Calculated properties

According to PBEsol, cubic Nb6PtAl (Pm-3, #200) has a bulk modulus B of 196 GPa.
According to r2SCAN, BaLu2As2 (I4/mmm) (on the lattice of BaSc2As2) has a theoretical E_g of 0.00 eV.
According to TASK, tetragonal La5NaS8 (I-4, #82) has a conduction-band effective mass of 0.76 m₀.
At the HSE06 level, tetragonal Sr4BiTeSBr (I-4m2, #119) shows an atomic volume of 34.8 A^3/atom.
At the r²SCAN+D3(BJ) level, monoclinic Sb4O2S2TeSe (Cm, #8) (+2% axial strain in the [010] direction) shows a longest S–neighbour distance in the first coordination sphere of 2.433 angstrom and a mean lateral strain ε_lat of -0.364 %.
At the SevenNet-0 (machine-learned potential) level, tetragonal Rb3Cd2Cl7 (I4/mmm, #139) (remark: without LO-TO splitting) shows a highest optical phonon frequency at Γ of 209 cm^-1.
According to HSE06, rhombohedral ordered Sn1.5Si1.5N4 (R-3m, #166) has a density of 6.242 g cm⁻³, an avg. NN distance r_NN of 1.948 angstrom, a lattice parameter a of 5.873 angstrom, a lattice constant c of 14.76 angstrom and a mean first-shell distance at the Sn site of 2.069 angstrom.
According to rigid-ion Morse (force field), ZrGeO4 (I-4m2) (remark: doubtful: it relaxed to a cell whose proportions differ from the given one's by over 8%) has an atomic volume of 12.3 A^3/atom. When ZrGeO4 (I41/a) is measured, the volume is 10.41 Å³/atom (diffraction).
At the LDA level, tetragonal ZrAg5 (P4/mmm, #123) (remark: doubtful: it includes the strain energy of another functional's geometry) shows a formation enthalpy of 0.00 eV atom⁻¹.
According to PBEsol, tetragonal AlHfBi (P4/nmm, #129) has a bulk modulus B of 77 GPa.
According to OFR2, AlB2-type ScZn2 (-3% biaxial strain parallel to (0001), zero out-of-plane strain) has a theoretical E_g of 0.00 eV.
At the PBEsol level, Ca2Cu2In (Immm) shows a N(E) within ~0.2 eV of E_F of 0.454 states/eV per atom.